Calculations on M'-YTaO₄ (space group P2/c, #13) with GGA-PBE yield a V/N of 12.6 Å^3/atom. When it is measured, the volume is 12.21 Å³/atom (diffraction).